Simulation summary

In4PAs3 (space group Pm, monoclinic) / PBEsol / V/N 27.5 Å^3/atom
Mg2SO (space group P4/mmm) / PBEsol / V/N 13.8 Å^3/atom
Ti4CN3 (space group Pmmm) / MACE-MPA-0 (machine-learned potential) / V/N 9.7 Å^3/atom
Li2TaNbO6 (space group R3), at 3 GPa / LDA / V/N 10.0 Å^3/atom
TiHfO4 (space group P-4m2, tetragonal) / r2SCAN / V/N 10.4 Å^3/atom
Bi4P3Cl3 (space group Cm, monoclinic) / MACE-MPA-0 (machine-learned potential) / V/N 30.4 Å^3/atom
Pt2CoNi (space group Cmmm, orthorhombic) / MACE-MPA-0 (machine-learned potential) / V/N 13.5 Å^3/atom
ZnWO4 (space group P2/c), -1% biaxial strain in the (100) plane / PBE / V/N 11.3 Å^3/atom [experiment: unstrained ZnWO4 (P2/c): volume = 11.03 Å³/atom (diffraction)]
NiBaS2 (space group P4/nmm, tetragonal) / PBEsol / V/N 20.7 Å^3/atom [experiment: volume = 21.82 Å³/atom (diffraction)]
low cristobalite (SiO2) / r²SCAN+rVV10 / V/N 13.5 Å^3/atom [experiment: volume = 14.35 Å³/atom (diffraction)]
Al2CoRu (space group P2_1, monoclinic), +3% isotropic strain within the (100) plane / PET-OMAD-S (machine-learned potential) / V/N 13.2 Å^3/atom
vacancy-ordered double perovskite PtCs2Br6 / optB88-vdW / V/N 33.7 Å^3/atom
FeRbBr4 (space group P4/mmm, tetragonal) / PBEsol / V/N 34.0 Å^3/atom
In6Mn6Dy (space group Immm, orthorhombic) / PBE / V/N 18.7 Å^3/atom
Ni3O4 (space group Fd-3m, cubic), +3% isotropic strain within the (001) plane / LDA / V/N 9.0 Å^3/atom
NbTaAsP (space group Imm2, orthorhombic), -0.75% isotropic strain within the (001) plane / r2SCAN / V/N 16.5 Å^3/atom